First-principles data

When trigonal Y9In3N2 in P-3m1, trigonal is calculated with DFT-r2SCAN, the shear modulus of elasticity is 44 GPa and the Young's modulus E is 109 GPa. When orthorhombic MgV2O5 in Cmcm, orthorhombic is calculated with DFT-HSE06, the highest magnetic moment on any atom is 0.69 μ_B, the magnetic polarization J is 0.00 T and the ferromagnetic stabilization energy relative to the lowest competing magnetic order is -7 meV per magnetic atom. We ran DFT-HSE06 on alpha-strontium pyrovanadate in P-1, triclinic and found that its calculated minimum direct energy gap is 5.10 eV. Experimentally, it has a band gap of 2.97 eV (powder, UV-visible absorption edge). We ran DFT-r2SCAN on orthorhombic Y5In2O2 in Imma, orthorhombic and found that its 300 K resistivity of 8-nm-wide square nanowires from r2SCAN, corrected for spin-orbit interaction where applicable is 89.8 micro-ohm cm, its r2SCAN Drude scattering time τ of electrons at 300 K, including any SOC correction is 12.0 fs, its r2SCAN Ziman electron-phonon resistivity at 77 K, SOC-corrected where applicable is 20.49 micro-ohm cm, its bare plasma frequency from the r2SCAN functional, after any correction for spin-orbit effects is 1.92 eV, its phonon-limited (1/ρ)(dρ/dT) at T = 300 K is 0.360 % per K and its resistivity anisotropy ρ_max/ρ_min (r2SCAN, with any spin-orbit correction) is 2.31. When orthorhombic CaGe in Cmcm, orthorhombic is calculated with optB86b-vdW, the net magnetization is 0.00 μB per atom. We ran a photodiode's simulation (drift-diffusion from r²SCAN+rVV10 and HSE06, with an input set by hand) on AuAsS in Pca21 (wavelength: 630, thickness: 600, diameter: 10, bias: 0.5, gap: HSE06, bands: semilocal, shift: 0.85) (remark: with an input set by hand) and found that its photodiode cut-off frequency is 26.27 GHz, its QE (λ = 630 nm) is 53 %, its efficiency-bandwidth product is 14.01 GHz and its saturation photocurrent density is 8307.3 A/cm². When orthorhombic Ac3InS6 in Cmc21, orthorhombic is calculated with strained cells' levels (r²SCAN, without spin-orbit coupling), the conduction-band deformation potential is 1.8 eV. When MoTeSe in P-3m1 is calculated with r²SCAN with independent particles and HSE06's gap, the polarization anisotropy of the absorption onset is 0.27 eV, the independent-particle electronic dielectric constant is 14.53, the photovoltaic efficiency limit for an absorber thickness of 500 nm is 12.7 % and the absorption coefficient at 589 nm is 27.81 per μm. We ran DFT-r2SCAN on La3BiO6 in Ia-3 and found that its compression modulus is 118 GPa. We ran DFT-r2SCAN on hexagonal SrNd4Si3O13 in P63, hexagonal and found that its shear modulus of elasticity is 63 GPa and its Young's modulus E is 163 GPa. When a monoclinic CoGa(011) slab in P21, monoclinic is calculated with DFT-r2SCAN, the E_surf is 1.61 J m⁻². When Pd21Ge8 in I41/a is calculated with r²SCAN+rVV10, the compression modulus is 180 GPa. When monoclinic Y2FeCrO6 in P21/c, monoclinic is calculated with DFT-r2SCAN, the compression modulus is 200 GPa. When tetragonal AlSnBi in I4mm, tetragonal is calculated with r²SCAN, intrinsic part, bands filled at 300 K, the SHC for spin along the spin-current direction (r2SCAN) is 674 ħ/e S/cm and the spin Hall conductivity (r2SCAN) is 881 ħ/e S/cm. When tetragonal Ba4In2Te2Se5 in P4/mbm, tetragonal is calculated with AMSET (on r²SCAN's bands), the μ_e in the photodiode is 2.3 cm2/V·s and the photodiode hole mobility μ_h is 5.8 cm2/V·s. We ran DFT-r2SCAN on CuGaSnSe4 in I-4 and found that its D_calc is 5.36 g/cc, its E_compound − E_competing phases is 7 meV/atom and its cohesive energy is 3.38 eV per atom. When CuGaSnSe4 (tetragonal) is measured, the density is 5.42 g/cm³ (calculated from X-ray cell). We ran r²SCAN+rVV10, from the Fermi surface on cubic NbW3 in Fm-3m, cubic and found that its mean plasma frequency is 7.08 eV. When Sr2IrO4 in I4/mmm is calculated with DFT-r2SCAN, the volume per atom is 13.8 Å³ per atom. In experiments on Sr2IrO4 (I41/acd), the volume is 13.89 Å³/atom (diffraction). We ran DFT-HSE06 on hexagonal Ba4Nb2O9 in P63/m, hexagonal and found that its net magnetization is 0.00 μB per atom. When orthorhombic Li3Sr3Zn in Imm2, orthorhombic is calculated with DFT-r2SCAN, the charge-current spin polarization P_j (majority spin positive) is 0.00 %, the minimum plasma frequency over all directions is 3.11 eV, the maximum plasma frequency over all directions is 3.74 eV, the resistivity × mean free path (ρλ) is 21.7 10⁻¹⁶ Ω m², the product of bulk resistivity and mean free path along the most favourable axis is 18.4 10⁻¹⁶ Ω m² and the ρ × λ (worst-case axis) is 25.0 10⁻¹⁶ Ω m². When monoclinic Rb2BaNb2O7 in C2/m, monoclinic is calculated with DFT-r2SCAN, the net magnetization is 0.00 μB per atom. When chalcostibite copper antimony disulfide (temperature: 600, bands: hse06, doping: 19) is calculated with Boltzmann transport with scattering in proportion to the density of states (r²SCAN's bands fitted to HSE06's, with spin-orbit coupling), the S (n_e = 10¹⁹ cm⁻³, T = 600 K, τ⁻¹ ∝ DOS) is -454 μV/K and the thermoelectric power for 10¹⁹ holes/cm³ at 600 K in the DOS scattering model is 490 μV/K. When tetragonal PrMn2Si2 in I4/mmm, tetragonal is calculated with r²SCAN+DMFT at 600 K with a fixed double counting, the change in resistivity ρ on lowering the assumed scattering rate from Γ to Γ/10 is 0.00 %, the DMFT power factor in the paramagnetic state at 600 K is 0.0 μW/(cm K²) and the electronic thermal conductivity at 600 K from DMFT is 5.72 W/mK. When triclinic SnVO(PO4) in P-1, triclinic is calculated with Boltzmann equation in r²SCAN+U, the coherence fraction κ_C/κ_L at 300 K (r2SCAN+U, BTE) is 14.63 % and the r2SCAN+U average phonon linewidth-to-frequency ratio at 300 K is 2.8 %. When HfAg3 in P4/mmm is calculated with r²SCAN+D4, the width of the photon-energy interval showing hyperbolic behaviour is 0.00 eV, the chroma C* is 10, the L* colour parameter is 87, the a* is 0.00, the yellowness (b*) is 10 and the minimum plasma energy over polarizations is 5.37 eV. When Mg2GeSiN4 in Pc (temperature: 600, bands: hse06, carriers: electrons, doping: 19) is calculated with AMSET without the carriers' screening of phonons (r²SCAN's bands fitted to HSE06's, with spin-orbit coupling), the AMSET thermopower at n = 10¹⁹ cm⁻³ and T = 600 K is -204 μV/K, the AMSET power factor at 600 K and optimal electron doping is 3.0 μW/(cm K²), the peak n-type thermoelectric power factor S²σ at 600 K along the most favorable axis, from AMSET is 3.1 μW/(cm K²), the AMSET peak σS² along the most favourable axis divided by σS² along the least favourable axis at equal n-type doping and 600 K is 1.0 and the maximum n-type thermoelectric figure of merit at 600 K for an assumed κ_L is 0.16. When zinc blende aluminium phosphide in F-43m, cubic is calculated with r²SCAN+rVV10, the lattice thermal conductivity κ_a at 300 K from r2SCAN BTE calculations is 105.68 W/mK, the κ_ph(300 K) parallel to b from the Peierls–Boltzmann equation at the r²SCAN level is 105.68 W/mK, the phonon thermal conductivity along the c axis at 300 K from r2SCAN Boltzmann transport calculations is 105.68 W/mK, the thermal-conductivity-weighted median phonon mean free path at 300 K from r2SCAN BTE calculations is 219.0 nm, the average LTC at 300 K excluding isotope scattering, from r2SCAN Boltzmann transport calculations is 105.68 W/mK and the four-phonon contribution to the total scattering rate of heat-carrying phonons at 300 K (BTE, r2SCAN) is 8.7 %. In the lab, it shows a thermal conductivity of 90 W/(m K) (zincblende, 298 K) and a thermal conductivity of 0.9 W/(cm K), or 90 W/(m K) (300 K). When zinc-blende InAs in F-43m is calculated with r²SCAN+rVV10, the maximum directional lattice thermal conductivity at 300 K from the Boltzmann transport equation with r2SCAN is 26.83 W/mK. We ran HSE06, with r²SCAN's spin-orbit correction on Hg3BeS4 in I-42m and found that its calculated photodiode E_g is 1.39 eV. When orthorhombic Ba3As4 in Fdd2, orthorhombic is calculated with r²SCAN+rVV10, the net magnetization is 0.00 μB per atom. We ran DFT-r2SCAN on a rhombohedral ScAl(BO3)2(10-14) slab in R-3, rhombohedral and found that its E_vac − E_VBM is 7.34 eV. When monoclinic ZnMnSi2O6 in C2/c, monoclinic is calculated with DFT-HSE06 (remark: without scattering by spins), the HSE06 lattice thermal conductivity in the a direction at 300 K from the phonon BTE is 2.77 W/mK, the HSE06 phonon thermal conductivity in the b direction at 300 K from Boltzmann transport theory is 2.68 W/mK, the phonon thermal conductivity along c at 300 K from Boltzmann transport calculations with the HSE06 hybrid functional is 5.92 W/mK, the isotropic average of κ_l at 300 K in the absence of isotopic disorder (HSE06 Boltzmann transport calculation) is 4.02 W/mK and the κ_L along the highest-κ_L direction (BTE, HSE06, 300 K) is 6.55 W/mK.